DFT results

- Zr2Pt2GaSb [P-4m2]: r²SCAN cell volume per atom 20.7 Å³/atom
- LaLuSeS₂ [Pnma]: r²SCAN density ρ 6.07 g cm⁻³, energy above the convex hull of competing phases 7 meV per atom, cohesive energy per atom 5.71 eV per atom
- PbTi₂SnO₆ (lead titanium tin oxide) [R3]: r2SCAN+rVV10 calculated E_gap 1.78 eV
- Eu₂O₂(CO₃) [C2]: r²SCAN (remark: the magnetic order is undecided) max. atomic moment 5.97 μ_B, magnetisation μ0M 1.35 T, absolute spin polarisation at the Fermi level 100 %, lowest energy among non-FM spin configurations, referenced to FM 0.0 meV per magnetic atom
- Ti₅Sn₃C₃ (titanium tin carbide) [R3m]: r²SCAN cell volume per atom 15.0 Å³/atom
- CaO₂ (calcium oxide) [I4/mmm]: r2SCAN+rVV10 cell volume per atom 11.8 Å³/atom
- Au₃NbSe₄ (gold niobium selenide) [P-43m]: HSE calculated E_gap 1.33 eV
- rosiaite-type SrSb₂O₆, Hᵢ center: the study of a defect (r2SCAN, against HSE06's band edges) defect formation energy for a midgap Fermi level, minimized over the allowed atomic chemical potentials -0.12 eV
- intermetallic YZrNi₂ [Pmmn], species: Fe O2: r²SCAN driving force (−ΔE) for reaction with solid Fe 0.06 eV per Fe atom, first-stage gravimetric Fe uptake capacity 25.0 %, exothermicity of the O₂ uptake reaction 12.48 eV per molecule, first-step gravimetric O₂ capacity 8.1 %
- PdIn2 [Fm-3m]: r²SCAN density ρ 8.53 g cm⁻³, energy above the convex hull of competing phases 8 meV per atom, cohesive energy per atom 3.44 eV per atom, D(EF) 0.37 per eV per atom
- chalcopyrite AgAlS₂: r²SCAN magnetic moment per atom 0.00 μB per atom
- half-Heusler LiMgBi: HSE calculated direct band gap 0.74 eV; vs experiment: band gap 0.4 eV (antifluorite type)
- K₂PtF₆ (potassium platinum fluoride) [P-3m1]: an optimally tuned hybrid (PBE-based) tuned short-range Hartree–Fock exchange fraction 41.8 %, WF spread Ω for the orbital used to tune the hybrid 2.50 Å²
- LiZnVS₄ (lithium zinc vanadium sulfide) [I-4]: r2SCAN+rVV10 calculated direct band gap 1.49 eV
- intermetallic Ba₄Pd₁₁Cd₂ [R-3m]: r²SCAN density ρ 8.74 g cm⁻³, energy above the convex hull of competing phases 77 meV per atom, cohesive energy per atom 3.76 eV per atom, D(EF) 0.32 per eV per atom
- SrGaC₃ (strontium gallium carbide) [P6/mmm]: r²SCAN formation energy -0.29 eV per atom
- CsHf₃Te₂ (cesium hafnium telluride) [P4/mmm], (001) face: r2SCAN+rVV10 work function Φ 2.12 eV
- LaOF [Fddd]: GGA-PBEsol formation energy -3.87 eV per atom; vs experiment: LaOF (R-3m): formation enthalpy -1211 kJ/mol (powder, 298 K, oxide melt drop solution calorimetry)
- Ni2P [Fm-3m]: GGA-PBE magnetic moment per atom 0.00 μB per atom
- MoS₂ with Nb impurities at 10^20.7 cm⁻³, grown at 1100 °C under conditions corresponding to 0.86 on a scale from anion-poor (0) to anion-rich (1): r2SCAN log10 p (cm^-3) 20.70, log10 concentration at the solubility limit (at./cm³) 20.89, supersaturation Δμ -0.152 eV
- LuCCl [C2/m]: r2SCAN+rVV10 cell volume per atom 18.3 Å³/atom
- AcRh6GaGe3 [P-6m2]: r²SCAN magnetic moment per atom 0.00 μB per atom
- Ir3ZnB2 [I-4m2]: r²SCAN formation energy -0.29 eV per atom
- SnSe with Ag impurities at 10^20.3 cm⁻³, grown at 700 °C under conditions corresponding to 1 on a scale from anion-poor (0) to anion-rich (1): r2SCAN (remark: in holes, at the solubility limit) common logarithm of the doping limit per cubic centimetre 20.47
- TlNi₂S₂ (thallium nickel sulfide) [I4/mmm], (001) face, different cut, spin-unpolarized: GGA-PBE E_surf 0.23 J m-2
- Li₆(SO₄)₂S [C2]: r²SCAN magnetic moment per atom 0.00 μB per atom
- intermetallic LaYReRu₃ [P-3m1]: GGA-PBE density ρ 10.63 g cm⁻³, cohesive energy per atom 6.26 eV per atom, D(EF) 0.94 per eV per atom
- LaRhBi [Pnma]: r²SCAN density ρ 10.09 g cm⁻³, energy above the convex hull of competing phases 36 meV per atom, cohesive energy per atom 4.75 eV per atom, D(EF) 0.88 per eV per atom
- KGaF₄ (potassium gallium fluoride) [P2₁/m]: r2SCAN+rVV10 density ρ 3.61 g cm⁻³, cohesive energy per atom 4.31 eV per atom
- vacancy-ordered double perovskite Cs₂SnBr₆ [Fm-3m]: r2SCAN+rVV10 density ρ 4.58 g cm⁻³, energy above the convex hull of competing phases -88 meV per atom, cohesive energy per atom 3.01 eV per atom
- Sc₄C₂PI [R3m]: r2SCAN+rVV10 formation energy -0.95 eV per atom
- TiC/2.1 nm HfO₂/0.5 nm SiO₂ gate stack with 3 Zr in the cap plane, 3 vacancies in the oxygen plane, 4 vacancies in the contact plane, and 2 N and 1 O in the second plane: GGA-PBEsol work of separation 9.35 J m-2